Computed values

| Crystal | Space group | System | Theory | Result | observed |
|---|---|---|---|---|---|
| O4 Sn3 Zn1 | I4mm, tetragonal | uniaxial [001] strain of -1% | PBE+D3(BJ) | unit-cell edge length a 5.445 Å; lattice parameter c 9.121 Å; ρ 5.963 g cm⁻³; mean NN distance 2.102 Å; min. Zn–1NN distance 2.022 Å; longest Zn–X distance (X = first-shell neighbor) 2.022 Å | - |
| Ba1 Gd1 Ge1 | Pnma, orthorhombic | - | PBE+U | unit-cell edge length a 8.746 Å; lattice parameter b 4.999 Å; lattice parameter c 8.883 Å | - |
| Al5 Ga3 N8 | Pm, monoclinic | - | GGA-PBEsol | unit-cell edge length a 5.431 Å; lattice parameter b 3.139 Å; lattice parameter c 10.14 Å; ρ 4.381 g cm⁻³; mean NN distance 1.901 Å; β angle of the conventional unit cell 90.02 degrees | - |
| Al1 As3 Ba3 | Cmce, orthorhombic | +4.5% (001) biaxial strain | GGA-PBEsol | unit-cell edge length a 20.61 Å; lattice parameter b 7.122 Å; lattice parameter c 12.92 Å; ρ 4.651 g cm⁻³; mean NN distance 2.858 Å; min. Al–1NN distance 2.529 Å | Al1 As3 Ba3 (Cmce): a = 19.854 Å (single crystal, 200 K, single-crystal X-ray diffraction, on the paper's own axes); unstrained Al1 As3 Ba3 (orthorhombic, Cmce): density = 4.87 g/cm³ (200 K, from X-ray cell) |
| Ba1 Fe2 I2 P2 | Immm, orthorhombic | - | GGA-PBEsol | unit-cell edge length a 5.091 Å; lattice parameter b 7.093 Å; lattice parameter c 9.997 Å; ρ 5.196 g cm⁻³; mean NN distance 2.386 Å; min. P–1NN distance 2.091 Å | - |
| Ni2 Pt1 | Immm, orthorhombic | - | GGA-PBEsol | unit-cell edge length a 2.635 Å; lattice parameter b 3.558 Å; lattice parameter c 7.733 Å; ρ 14.31 g cm⁻³; mean NN distance 2.537 Å | - |
| wurtzite beryllium oxide | - | +3.6% (0001) biaxial strain | GGA-PBE | unit-cell edge length a 2.811 Å; lattice parameter c 4.348 Å; ρ 2.792 g cm⁻³; mean NN distance 1.660 Å; min. O–1NN distance 1.660 Å; longest O–X distance (X = first-shell neighbor) 1.703 Å | unstrained BeO (P63mc): density = 3000 kg/m³ (300 K); unstrained BeO (hexagonal, P63mc): a = 2.7, c = 4.39 Å |
| Mo1 Ru4 | P6̄m2, hexagonal | -1% (0001) biaxial strain | GGA-PBEsol | unit-cell edge length a 2.683 Å; lattice parameter c 21.70 Å; ρ 12.28 g cm⁻³; mean NN distance 2.641 Å; min. Ru–1NN distance 2.625 Å; longest Ru–X distance (X = first-shell neighbor) 2.721 Å | - |